In experiments on MgTa2O6 (P42/mnm), the optical gap is 4.28 eV (at an unstated temperature, from the absorption edge in transmission, on a single crystal). At the MN12-SX level, an Ag atom occupying a Mg lattice site (Ag_Mg) in MgTa2O6 (space group #136) (1 in 4) (remark: doubtful: a hybrid seldom loses a moment, so this one has probably kept a false state from its start) shows a calculated largest energy gap near the Fermi level of 2.585 eV, a calculated highest occupied to lowest unoccupied eigenvalue gap of 0.000 eV, a total spin moment ms of the cell of 0.000 μ_B and a largest local spin magnetic moment μ_spin of 0.000 μ_B. According to r2SCAN+rVV10, SrNiSi2(11-20) surface (space group #160) (3.9 Å film) has a N(E) within ~0.2 eV of EF of 0.617 states/eV per atom. In experiments on bulk ZnTe (cubic, F-43m), the band gap is 2.26 eV (300 K). According to HISS, a sheet of ZnTe (space group R-3m) (2 layers) has a calculated energy band gap of 2.16 eV. At the PBEsol+DMFT level, a neutral Mn vacancy in Cs2TlMnCl6 (space group Fm-3m) (40-atom cell) shows a highest long-lived on-site d-electron moment in the paramagnetic (PM) phase of 4.806 μ_B and a maximum instantaneous local moment of a d shell of 4.827 μ_B. According to PBEsol, a Pd atom occupying a Ni lattice site (Pd_Ni) in TbNiBC (space group #129) (1 in 8) has a unit-cell parameter a of 3.526 Å, a length of lattice vector c of 7.522 Å, an average bond length at the dopant site (4 nearest neighbors) of 2.173 Å and a change in average atomic volume of 1.660 %. According to r²SCAN, neutral antisite Ni on the Co sublattice (Ni_Co) (site 2 of 2) in WCo2Ni (space group #119) (36-atom cell) has an average nearest-neighbor outward relaxation at the defect site of 0.005 Å and a largest host-atom relaxation distance of 0.017 Å. According to PBEsol, Sc5Ag4Al(110) surface (space group #123) (7.2 Å film) has a work function Φ of 3.69 eV. At the SevenNet-l3i5 (machine-learned potential) level, La2TiN2Te2 (space group #139) shows a volume of 23.0 Å³/atom. In the lab, LiCrGe2O6 (P21/c) shows a volume of 10.79 Å³/atom (295 K, diffraction). According to PBEsol, LiCrGe2O6 (space group C2/c) has a volume of 11.0 Å³/atom. According to HSE12s, the (001) surface of Y3Cu2Zn4 (space group C2/m) (7.6 Å film) has a N(E) within ~0.2 eV of EF of 0.840 states/eV per atom. According to r²SCAN, a neutral Nb-on-Co antisite (site 4 of 4) in Mg3NbCo8 (space group P3m1) (36-atom cell) has a N(E) within ~0.4 eV of EF of 0.788 states/eV per atom, a near-EF spin polarization of -48.40 %, a total spin moment ms of the cell of 34.18 μ_B and a largest local spin magnetic moment μ_spin of 1.833 μ_B. At the r2SCAN+D3(BJ) level, the (110) surface of MgW4Ir5 (space group P4/mmm) (7.9 Å film) (remark: doubtful: it includes the strain energy of another functional's geometry) shows a surface energy γ of 3.79 J/m2.